Computed values

| Formula | Symmetry | Case | Theory | Cell volume per atom [A^3/atom] | measured |
|---|---|---|---|---|---|
| NbEu3O6 | P21/c | - | DFT (r2SCAN) | 14.3 | - |
| WS1.778Se0.222 | P63/mmc | randomly mixed alloy | r2SCAN+rVV10 | 18.4 | - |
| Sr2P | R-3m | - | r2SCAN+rVV10 | 40.7 | - |
| VZrF6 | Fm-3m | - | r2SCAN+U | 17.0 | volume 16.74 Å³/atom (diffraction) |
| RhBO3 | R-3c | - | DFT (r2SCAN) | 9.0 | - |
| Cr3CP | Cmcm | - | DFT (r2SCAN) | 11.3 | - |
| Ni5GaSe2 | I4/mmm | - | r2SCAN+rVV10 | 14.4 | - |
| CuGeAsS | R3m | - | DFT (r2SCAN) | 20.1 | - |
| La2Sn1.8Zr0.2O7 | Fd-3m | randomly mixed alloy | DFT (r2SCAN) | 14.1 | - |
| ScLaSb | I4/mmm | - | r2SCAN+rVV10 | 28.6 | - |
| BaSiN2 | Cmce | - | DFT (r2SCAN) | 15.2 | volume 15.09 Å³/atom (150 K, diffraction) |
| LuDyO3 | Ia-3 | randomly mixed alloy | DFT (r2SCAN) | 14.4 | - |
| Cu2ZnSi0.667Ge0.333Te4 | I-42m | random alloy | r2SCAN+rVV10 | 26.4 | - |
| In0.756Al0.244Sb | F-43m | randomly mixed alloy | r2SCAN+rVV10 | 33.2 | - |
| VMnCs2S4 | Fddd | - | r2SCAN+rVV10 | 29.9 | - |
| Ba2IrO5 | Pnma | - | DFT (r2SCAN) | 15.1 | - |